{"compound": "monoclinic Ca3 Ga2 N4", "space_group": "No. 15", "system": "at 600 K", "method": "r²SCAN", "cubic-to-harmonic force ratio in percent at classical thermal displacements": 22, "4ph percentage of the scattering rate of heat-carrying modes": 18, "Wigner coherence term as a percentage of total κL": 29}
{"compound": "herzenbergite (SnS)", "method": "HSE06 with spin–orbit coupling", "undoped electrical conductivity over relaxation time at 600 K [×10¹⁸ per Ω m s]": 8.9e-05, "undoped electrical conductivity over relaxation time at 900 K [×10¹⁸ per Ω m s]": 0.0069}
{"compound": "rhombohedral Cl1 Li4 N1", "space_group": "No. 166", "system": "holes", "method": "HSE06 with spin–orbit coupling", "Seebeck coefficient α for a doping density of 1e+18/cm³ at 900 K [μV K⁻¹]": 755, "Seebeck coefficient α for a doping density of 1e+19/cm³ at 900 K [μV K⁻¹]": 557, "Seebeck coefficient α for a doping density of 1e+20/cm³ at 900 K [μV K⁻¹]": 358, "Seebeck coefficient α for a doping density of 1e+21/cm³ at 900 K [μV K⁻¹]": 162}
{"compound": "monoclinic Mg2 N2 Zn1", "space_group": "No. 12", "system": "at 300 K", "method": "r²SCAN", "phonon frequency below which 50% of the heat is carried for a grain size of 100 nm [cm⁻¹]": 93, "phonon frequency below which 90% of the heat is carried for a grain size of 100 nm [cm⁻¹]": 376}
{"compound": "Cu2MgSiSeS3", "space_group": "Cm", "method": "r²SCAN", "highest phonon frequency ω_max [cm⁻¹]": 527, "highest longitudinal-optic mode frequency at the Brillouin zone centre [cm⁻¹]": 527, "mean vibrational frequency [cm⁻¹]": 229, "ΘD from the first moment of the phonon DOS [K]": 440, "largest phonon DOS gap [cm⁻¹]": 70, "vibrational zero-point energy [meV per atom]": 42.6}
{"compound": "monoclinic Ba2 O8 Si3", "space_group": "No. 14", "method": "r²SCAN", "ε∞": 2.68, "ionic part of the relative permittivity": 5.66, "RI": 1.64, "birefringence": 0.026, "sub-bandgap reflectance": 0.058, "electronic dipole polarizability [Å³ per formula unit]": 17.6, "experiment": "refractive index = 1.622 (powder, at 656 nm, middle principal value, immersion)"}
{"compound": "monoclinic Bi1 F5 Sr1", "space_group": "No. 15", "system": "holes", "method": "HSE06 with spin–orbit coupling", "peak relaxation-time-normalized power factor at 300 K [×10¹⁰ W/(m K² s)]": 7.7, "peak relaxation-time-normalized power factor at 600 K [×10¹⁰ W/(m K² s)]": 14, "peak relaxation-time-normalized power factor at 900 K [×10¹⁰ W/(m K² s)]": 18}
{"compound": "orthorhombic B1 Fe1 O3", "space_group": "No. 62", "system": "at 600 K", "method": "r2SCAN+U", "phonon frequency below which 50% of the heat is carried for a grain size of 100 nm [cm⁻¹]": 121, "phonon frequency below which 90% of the heat is carried for a grain size of 100 nm [cm⁻¹]": 285}